First-principles data

Task: estimate the DFT-PBEsol result for tetragonal CdAlGaS4 (space group I-4).
Answer: volume 22.2 Å³/atom

Q: What does DFT (LDA) give for trigonal SnGe6Pb (space group P3m1)?
A: The volume is 25.5 Å³/atom.

Task: estimate the DFT-PBEsol result for hexagonal KCoNiIn9 (space group P-6m2) (+2.4% biaxial strain in the (10-10) plane).
Answer: volume 23.8 Å³/atom

Task: estimate the PET-MAD-S 1.6 (machine-learned potential) result for orthorhombic CaZn2 (space group Imma) (at 1 GPa).
Answer: volume 20.1 Å³/atom

Q: What does DFT-PBEsol give for KInClBr (space group P4mm) (+1% biaxial strain in the (100) plane)?
A: The volume is 28.3 Å³/atom.

Task: estimate the DFT-PBEsol result for rhombohedral TiInO3 (space group R3c).
Answer: volume 11.3 Å³/atom

Task: estimate the r²SCAN+D3(BJ) result for gallium nitride.
Answer: volume 11.6 Å³/atom
Experimentally, GaN (P63mc) has a volume of 11.52 Å³/atom (diffraction).

Task: estimate the PBE+D3(BJ) result for tetragonal calcium hydride bromide (space group P4/nmm).
Answer: volume 19.0 Å³/atom
Experiment gives it a volume of 19.62 Å³/atom (diffraction).

Task: estimate the PET-OMAD-S+D3(BJ) (machine-learned potential) result for Ga3P2As (space group Imm2).
Answer: volume 20.3 Å³/atom

Q: What does DFT-PBEsol give for trigonal lanthanum aluminate (space group P3m1)?
A: The volume is 13.0 Å³/atom.
In the lab, LaAlO3 (Pm-3m) shows a volume of 11.11 Å³/atom (diffraction).

Q: What does SevenNet-0+D3(BJ) (machine-learned potential) give for KBiSn2O6 (space group Amm2) (-1% uniaxial strain along [010])?
A: The volume is 13.8 Å³/atom.

Task: estimate the PET-MAD-S 1.6 (machine-learned potential) result for tetragonal PtRhAl4 (space group P4/mmm) (+4.5% uniaxial strain along [100]).
Answer: volume 17.6 Å³/atom

Q: What does PET-OMat-S (machine-learned potential) give for orthorhombic Ru5Rh (space group Pmm2) (+1% biaxial strain in the (001) plane)?
A: The volume is 14.0 Å³/atom.

Q: What does DFT (LDA) give for cubic platinum silicide (space group Pm-3m) (at 12 GPa)?
A: The volume is 13.4 Å³/atom.
Measurements on PtSi (Pnma) at ambient pressure find a volume of 14.95 Å³/atom (diffraction).

Task: estimate the DFT-PBE result for Ge3N4 (space group I-43d) (-0.75% biaxial strain in the (110) plane).
Answer: volume 11.5 Å³/atom

Q: What does PBE+D3(BJ) give for monoclinic HfPtSe4 (space group P2/m) (+1.5% uniaxial strain along [001])?
A: The volume is 22.6 Å³/atom.